Simulation summary

DFT-HSE06 run on Ba3Mg2Cu2Bi4 [P-3m1] finished: ΔE_f = -0.7 eV per atom
DFT-PBEsol run on Ru₂WZn [P4/mmm, no. 123] finished: elastic stiffness coefficient c13 = 197.1 GPa, elastic stiffness coefficient c33 = 341.7 GPa, elastic stiffness coefficient c44 = 120.6 GPa, direction-averaged Drude plasma frequency = 4.525 eV, intraband plasma energy for polarisation parallel to the basal plane = 5.383 eV, free-carrier plasma energy in the c direction = 1.864 eV
optPBE-vdW run on TaZnAl2 [I-4m2] (remark: without LO-TO splitting) finished: ω_max(Γ) = 349 cm^-1
DFT-PBEsol run on InLaMgZn₂ [I4̄m2, no. 119] (remark: without LO-TO splitting) finished: ω_max(Γ) = 239 cm^-1
PET-OMat-S (machine-learned potential) run on Cu₆GaHf [P4/mmm, no. 123] finished: bulk modulus = 125 GPa
DFT-PBEsol run on As₃Ga₃InP [R3m, no. 160] finished: lowest zone-centre optic mode frequency (negative when imaginary) = 40.65 cm^-1
PET-OMAD-S (machine-learned potential) run on InSTl [Cmcm, no. 63] (remark: without LO-TO splitting) finished: ω_max(Γ) = 216 cm^-1
PET-MAD-S 1.6 (machine-learned potential) run on MgTe [P3m1, no. 156] finished: volume = 34 Å^3/atom; vs measured: MgTe (P63mc): volume 33.00 Å³/atom (diffraction)
r²SCAN+D3(BJ) run on SiP [R3m], at 2 GPa finished: volume = 19 Å^3/atom; vs measured: SiP (Cmc21) at ambient pressure: volume 20.64 Å³/atom (293 K, diffraction)
DFT-PBEsol run on cubic Cl₂Sr finished: ΔE_f = -2.6 eV per atom; vs measured: formation enthalpy -828.4 kJ/mol, or -2.862 eV/atom (298 K)
DFT-HSE06 run on Cu5Ge [Cmmm] finished: volume = 12 Å^3/atom
DFT-HSE06 run on YRu2Cu2C [P4/mmm] finished: volume = 14 Å^3/atom
PET-OMAD-S (machine-learned potential) run on As₂Ge [Pa3̄, no. 205] finished: longitudinal sound velocity v_l (polycrystalline) = 4.269 km/s, transverse elastic wave velocity in the polycrystal = 2.374 km/s, θ_D from elastic constants = 288.0 K
MACE-MPA-0 (machine-learned potential) run on LuN₄Zr₃ [Pm3̄m, no. 221] finished: bulk modulus = 247 GPa
rVV10 run on Mg₂STe [Cm, no. 8] finished: frequency of the highest optical mode at Γ in the computed cell = 324.7 cm^-1, mixing enthalpy with respect to R3̄m MgTe and R3̄m MgS = 55.42 meV atom⁻¹
MACE-MPA-0+D3(BJ) (machine-learned potential) run on PRbZn [P6̄m2, no. 187] finished: lowest zone-centre optic mode frequency (negative when imaginary) = 78.71 cm^-1